Calculations on NbTa2CN2 (P3m1) with PBEsol yield a near-Fermi-level density of states (DOS, window half-width ≈ 0.2 eV) of 0.400 states/eV per atom, a Voigt–Reuss–Hill shear modulus of 217.7 GPa, an isotropic Young's modulus in the Voigt–Reuss–Hill (VRH) scheme of 536.4 GPa, an elastic stiffness coefficient c11 of 610.5 GPa, an elastic stiffness coefficient c12 of 205.4 GPa and an elastic stiffness coefficient c13 of 135.8 GPa.
Calculations on ZnK2F4 (I4/mmm) with PBEsol yield a ΔEf of -2.6 eV atom⁻¹.
With r²SCAN, we obtain for D022 Al3V a volume of 14 A^3/atom.
Calculations on cubic SrF2 (Fm-3m) with HSE06@PBE yield a theoretical lowest direct bandgap of 9.173 eV.
Calculations on Heusler InNi2Zr (Fm-3m) with LDA yield a volume of 15 A^3/atom.
With PET-OMAD-S (machine-learned potential), we obtain for Ga3PSb2 (Imm2) a ΔEf of -0.2 eV atom⁻¹.
Calculations on Ba2N (R-3m) (biaxially strained by +1.2% in the (0001) plane) with MACE-MPA-0 (machine-learned potential) yield an E_strained − E_unstrained of 2.065 meV atom⁻¹ and an average in-plane normal stress (+ tensile, − compressive) of 0.757 GPa.
With PBEsol, we obtain for Mo3Ta (Cmmm) a bulk modulus B of 264 GPa.
With PBE, we obtain for CsCl-type ZnY ([001] axis strained uniaxially by +3%) an ab-plane ρ × λ of 12.87 10⁻¹⁶ Ω m² and an out-of-plane (c-axis) ρλ product of 8.827 10⁻¹⁶ Ω m².
Calculations on cubic Rb2Te with PBEsol yield a density of 3.307 g/cc, a nearest-neighbor distance averaged over all atoms of 3.651 Å, a cell parameter a of 8.433 Å and a ⟨dNN⟩ (Rb site, 4-fold coordination) of 3.651 Å. As measured, it has a = 8.49 Å (powder). As measured, Rb2Te (phase not stated) has a density of 3.62 g/cm³ (pycnometric).
With LDA, we obtain for InI (Cmcm) (under an applied pressure of 4 GPa) (remark: doubtful: the gap is so narrow that the bands may be inverted) a mh* (harmonic average over directions) of 0.081 m₀.
With GFN1-xTB (tight binding), we obtain for Sn2GeSi (P-4m2) (remark: without LO-TO splitting) a top zone-centre optical mode of 339 cm⁻¹.